DFT results

Al₂B₃N₅ in I-4m2 by hybrid DFT (HSE06) → mean atomic volume 7.5 Å³/atom
ZnTi₂ in P6₃/mmc by MACE-MPA-0 (machine-learned potential) → mean atomic volume 16.2 Å³/atom
ordered Ag₂Si₀.₅Ge₀.₅S₃ in Cm by SevenNet-l3i5 (machine-learned potential) → mean atomic volume 22.5 Å³/atom
Zr4CoAg in P4/mmm by SevenNet-l3i5 (machine-learned potential) → mean atomic volume 19.8 Å³/atom
copper metasilicate (CuSiO₃) in Pmma, +0.5% (001) biaxial strain by HSE06+D3(BJ) (remark: not the ground state) → mean atomic volume 11.2 Å³/atom; vs experimental value: unstrained CuSiO3 (R-3): volume = 15.50 Å³/atom (diffraction)
Ti4PtLi in P4/mmm, -2.4% biaxial strain in the (110) plane by DFT (PBEsol) → mean atomic volume 15.8 Å³/atom
SrMg3SnN4 in Cm, +0.75% biaxial strain in the (001) plane by SevenNet-0 (machine-learned potential) → mean atomic volume 14.7 Å³/atom
hexagonal beryllium nitride, +2.4% (0001) biaxial strain by hybrid DFT (HSE06) → mean atomic volume 7.0 Å³/atom; vs experimental value: unstrained Be3N2 (Ia-3): volume = 6.75 Å³/atom (diffraction)
Al₂GaN₃ in P6₃mc by hybrid DFT (HSE06) → mean atomic volume 10.7 Å³/atom
Pb₂In₇ in P-31m by hybrid DFT (HSE06) → mean atomic volume 27.8 Å³/atom
AlCoRu in Cmcm, -1.6% (001) biaxial strain by DFT (r2SCAN) → mean atomic volume 12.6 Å³/atom
Zr2TaNb5O12 in P1 by DFT (r2SCAN) → mean atomic volume 14.0 Å³/atom
tetragonal strontium titanate in I4/mcm, uniaxial strain ∥ [100]: +1% by rigid-ion Morse (force field) → mean atomic volume 12.1 Å³/atom; vs experimental value: unstrained SrTiO3 (I4/mcm): volume = 11.84 Å³/atom (diffraction)
ordered Ta₀.₅Nb₀.₅As₂ in P1 by SevenNet-0 (machine-learned potential) → mean atomic volume 18.4 Å³/atom
TlCu2InCl6 in R-3 by DFT-LDA → mean atomic volume 25.3 Å³/atom
Ga₂Fe in Pmmm by DFT (r2SCAN) → mean atomic volume 15.5 Å³/atom
Al₂BeTe₃Se in P1, uniaxial strain ∥ [100]: -1.5% by DFT-LDA → mean atomic volume 25.9 Å³/atom
BiCa₄SeSI in I-4m2 by PET-OMAD-S (machine-learned potential) → mean atomic volume 28.5 Å³/atom
Bi₆In₃Ca₂Sr in C2/m by vdW-DF-cx → mean atomic volume 29.9 Å³/atom
ZnCaP in C2/m by r2SCAN0 → mean atomic volume 21.2 Å³/atom
Ti2CuAl3 in Pm by DFT-LDA → mean atomic volume 14.8 Å³/atom
Al₂Ga₂BP₅ in R3m by r2SCAN+rVV10 → mean atomic volume 18.6 Å³/atom
GaAlBAs3 in P3m1, at 5 GPa by DFT (PBEsol) → mean atomic volume 18.7 Å³/atom
nickel monoaluminide (NiAl) in P2₁3 by HSEsol → mean atomic volume 11.7 Å³/atom; vs experimental value: NiAl (Pm-3m): volume = 11.96 Å³/atom (diffraction)
C7Si in R3m by DFT (r2SCAN) → mean atomic volume 6.8 Å³/atom
Zn3SeTe2 in P3m1 by DFT (PBEsol) → mean atomic volume 26.0 Å³/atom
Pd₃PtNb₂ in Pmm2 by hybrid DFT (HSE06) → mean atomic volume 15.5 Å³/atom
cadmium sulfide (CdS) in P3₁21 by SevenNet-l3i5 (machine-learned potential) → mean atomic volume 23.3 Å³/atom; vs experimental value: CdS (F-43m): volume = 24.81 Å³/atom (diffraction)
SnSi7 in Cm by hybrid DFT (HSE06) → mean atomic volume 21.7 Å³/atom
CdCs₂Cl₂Br₂ in I4/mmm by r2SCAN+D3(BJ) → mean atomic volume 35.2 Å³/atom
AuRhCo₂Ba₂B₄ in C222 by DFT (PBEsol) → mean atomic volume 16.0 Å³/atom
ordered In₀.₅Al₀.₅O in P6₃/mmc by LAK → mean atomic volume 12.0 Å³/atom